r2SCAN+D3(BJ) predicts that an ultrathin sheet of Ga2TeSe (bilayer, 180° twist, Se above a hollow site) (remark: doubtful) has a conduction band minimum below the vacuum level of 3.67 eV.
EAM (force field) predicts that orthorhombic TiTaCo (Fmmm) has a Hill shear modulus of 35.73 GPa, a Young's modulus (Voigt–Reuss–Hill average) of 99.19 GPa, a max. Γ phonon freq. (computed cell) of 330.3 1/cm, a Poisson's ratio (Voigt–Reuss–Hill average) of 0.388, a polycrystalline P-wave velocity of 4.372 km s⁻¹ and a speed of sound (shear waves, polycrystal) of 1.870 km s⁻¹.
SevenNet-l3i5 (machine-learned potential) predicts that AgAu (Pbcm) (2 + 2 superlattice) has a K0 of 112 GPa.
LDA gives tetragonal Mn2Fe4SnSi (P4/mmm) (1/1 superlattice) a density of states N(E) averaged over approximately EF ± 0.4 eV of 0.982 states/eV per atom and a highest spin magnetic moment among all atomic sites of 2.677 μ_B.
PBEsol predicts that BaAg2SbAs (I4mm) (1 + 1 superlattice) has a density of states N(E) averaged over approximately EF ± 0.4 eV of 0.383 states/eV per atom.
CHGNet 0.3.0 (machine-learned potential) predicts that tetragonal InCrFCl2 (P4/mmm) has a mean atomic volume of 23.0 Å3/atom.
HSEsol gives rhombohedral TiTaRuNi3 (R3m) a theoretical E_gap of 0.00 eV.
PBEsol gives monoclinic Ti2W2Co2CuAg (Pm) (1/1 superlattice) an enthalpy of formation of 0.09 eV per atom.
LDA gives Hf2Sn (I4/mmm) a density of states N(E) averaged over approximately EF ± 0.4 eV of 0.640 states/eV per atom.
r2SCAN gives monoclinic CaMgNbN3 (C2) an enthalpy of formation of -1.29 eV per atom.
mBJ gives Cs3Rb3TeSe5 (P31m) (1 + 1 superlattice) a median optical transition energy of 7.136 eV.
PBEsol gives monoclinic BaSrNi2Sn2 (P21/m) (2/2 superlattice) a mean atomic volume of 25.0 Å3/atom.
v2-sregTM predicts that YGa2 (C2/m) has a density of states N(E) averaged over approximately EF ± 0.4 eV of 0.457 states/eV per atom.
r2SCAN gives monoclinic Mg2YLuAu4Zn4 (P2/m) (1/1 superlattice) a mean atomic volume of 18.6 Å3/atom.
r2SCAN predicts that trigonal Ba2H2O2BrCl (P3m1) (2/2 superlattice) has an electron effective mass of 0.41 m₀.
r2SCAN gives orthorhombic Zr2WSiGe (Pmc21) (2/2 superlattice) a crystallographic density Dx of 8.915 g/cm^3, a mean distance to the closest neighbouring atom of 2.585 Å, an a-axis length of 3.812 Å, a cell parameter along the b axis of 6.787 Å, a length of lattice vector c of 6.725 Å and a mean nearest-neighbour (NN) distance of silicon for a coordination number of 9 of 2.695 Å.
HSE06 gives monoclinic zirconium titanate (ZrTiO4) (P21/m) (4/4 superlattice) a mean atomic volume of 12.9 Å3/atom.
PET-OMat-S (machine-learned potential) gives tetragonal germanium dioxide a K0 of 198 GPa. When it is measured, the bulk modulus is 258.85 GPa (rutile, 293 K, adiabatic, Hill average of single-crystal constants, ultrasonic pulse).
HSE06 predicts that Fe2CoPt2Ni (P4mm) has a magnetic moment per atom of 1.66 μB per atom.
r2SCAN predicts that tetragonal yttrium niobate has an energy at which optical absorption first reaches 10 per micrometre of 4.764 eV, a reflectance R at λ = 589 nm of 14.52 %, a 589 nm refractive index of 2.232, an extinction coefficient κ (λ = 589 nm) of 0.000 and a 193 nm refractive index of 2.517.
OFR2 gives tetragonal TaNbGa (I4mm) a density of states N(E) averaged over approximately EF ± 0.4 eV of 0.815 states/eV per atom.
r2SCAN predicts that tetragonal Fe6Al2N (P4/mmm) has a magnetic moment per atom of 1.43 μB per atom.
r2SCAN gives monoclinic WPt2Pd2 (C2/m) a mean atomic volume of 15.1 Å3/atom.
GFN1-xTB (tight binding) gives trigonal Al2AsP (P-3m1) (2/2 superlattice) a K0 of 84 GPa.
HISS gives cubic TiRhCu4 (F-43m) (remark: doubtful: the average over energy may be far from the value at the Fermi level itself, and can even change the other way) a density of states N(E) averaged over approximately EF ± 0.4 eV of 0.491 states/eV per atom.
GFN1-xTB (tight binding) predicts that wurtzite gallium phosphide has a mean atomic volume of 22.5 Å3/atom. In experiments on GaP (F-43m), the volume is 20.24 Å³/atom (diffraction).
r2SCAN predicts that monoclinic K2Al2SeS3 (Cm) (remark: doubtful) has an electron effective mass of 0.41 m₀.
WC gives fluorite-type PtIn2 an enthalpy of formation of -0.49 eV per atom.
HSE06+D3(BJ) gives an ultrathin sheet of InGaSSe2 (remark: doubtful) a conduction band minimum below the vacuum level of 3.82 eV.
optB86b-vdW predicts that wurtzite magnesium oxide (P63mc) has a theoretical E_gap of 3.52 eV. Measurements on MgO (rock-salt, Fm-3m) find a band gap of 7.8 eV (approximate).
r2SCAN gives tetragonal LaCuAuGa2 (I-4m2) a density of states N(E) averaged over approximately EF ± 0.4 eV of 0.543 states/eV per atom.
r2SCAN+D3(BJ) gives Al2SeSBrCl (Pm) (2 + 2 superlattice) a mean atomic volume of 25.2 Å3/atom.